First-principles data

r²SCAN predicts that Cu2CdO2 in I-42d has a heat of formation of -0.70 eV per atom.
r²SCAN predicts that Mn6FeAlSi2 in Cmcm has a heat of formation of -0.20 eV per atom.
GGA-PBE predicts that Tm2OsIr3B4 in C2 has a heat of formation of -0.67 eV per atom.
GGA-PBE predicts that CaCu5-type LaNi5 in P6/mmm has a heat of formation of -0.28 eV per atom. As measured, LaNi5 (P6/mmm) has a formation enthalpy of -159.1 kJ/mol (298 K, HCl solution calorimetry).
r²SCAN gives CdNi2O4 in I41/amd a heat of formation of -1.12 eV per atom.
r2SCAN+rVV10 predicts that Pd(AsF6)2 in P-1 has a heat of formation of -2.14 eV per atom.
r²SCAN gives Lu3RhPt2Sn3 in P-62m a heat of formation of -1.10 eV per atom.
BEEF-vdW predicts that ZnBe2N2 in I-4m2 has a heat of formation of -0.61 eV per atom.
r2SCANh gives ZnIn2Te4 in I-4 a heat of formation of -0.55 eV per atom.
r2SCAN+rVV10 predicts that Se4S4 in P2/c has a heat of formation of 0.02 eV per atom.
r²SCAN predicts that V3NiSb4 in Cmcm has a heat of formation of -0.23 eV per atom.
GGA-PBE gives YAu2 in I4/mmm a heat of formation of -0.88 eV per atom. Experimentally, it has a formation enthalpy of -253.8 kJ/mol (high-temperature direct synthesis calorimetry).